Simulation summary

With PET-MAD-S 1.6+D3(BJ) (machine-learned potential), we obtain for Pt₃S₂Se₄ (space group C2/m) (-2.4% biaxial strain in the (001) plane) a strain energy Es of 10.77 meV per atom and a direction-averaged in-plane stress σip (positive for tension) of -3.376 GPa. Calculations on RbLiMgF₄ (rubidium lithium magnesium fluoride) (space group P4/mmm) with PBEsol yield a conduction-band effective mass of 0.56 m_e. With GFN1-xTB (tight binding), we obtain for Mo₃ReS₈ (molybdenum rhenium sulfide) (space group Pmm2) (+0.8% biaxial strain in the (010) plane) (remark: doubtful: it relaxed to a cell whose proportions differ from the given one's by over 8%) a V/N of 18.0 Å^3/atom. Calculations on YNbO4 (space group P-4m2) with PBEsol yield a V/N of 11.3 Å^3/atom. When YNbO4 (C2/c) is measured, the volume is 12.36 Å³/atom (diffraction). Calculations on Pb3SnS4 (space group P4/mmm) (+2.4% biaxial strain in the (110) plane) with PBEsol yield a calculated band gap of 0.00 eV. With TPSS, we obtain for ReSeO6 (space group P6/mmm) (remark: doubtful) a density of states within about 0.4 eV of the Fermi energy of 0.196 states/eV per atom. With MEAM (force field), we obtain for L12 PdCu₃ (-1% biaxial strain in the (001) plane) a lowest Γ-point phonon frequency excluding acoustic modes (imaginary reported as negative) of 121.9 cm^-1. With PET-OMat-S (machine-learned potential), we obtain for AgCrS₂ (silver chromium sulfide) (space group R3m) (+1% biaxial strain in the (0001) plane) a V/N of 18.7 Å^3/atom. Experimentally, unstrained AgCrS2 (R3m) has a volume of 17.93 Å³/atom (4 K, diffraction). Calculations on marcasite-type RuAs₂ with PBE yield a V/N of 17.3 Å^3/atom. As measured, it has a volume of 16.61 Å³/atom (diffraction). With PET-MAD-S 1.6 (machine-learned potential), we obtain for HfWTi2Si4 (space group Pm) (remark: without LO-TO splitting) a highest phonon wavenumber at q = 0 (without LO–TO splitting) of 467 cm^-1. Calculations on CSi3 (space group P-4m2) with GFN1-xTB (tight binding) yield a V/N of 16.0 Å^3/atom. With PBEsol, we obtain for Cd4TeSe3 (space group P-43m) a ΔEf of -0.50 eV per atom. With SevenNet-l3i5 (machine-learned potential), we obtain for Bi2ScAlO6 (space group P4/mmm) a V/N of 12.2 Å^3/atom. Calculations on BiSb₃STe₅ (space group R3m) with LDA yield a ΔEf of -0.18 eV per atom. Calculations on YScInN₃ (yttrium scandium indium nitride) (space group Imm2) with optB88-vdW yield a V/N of 13.2 Å^3/atom. With optB88-vdW, we obtain for HfMoS₄ (hafnium molybdenum sulfide) (space group P6̄m2) a V/N of 20.1 Å^3/atom.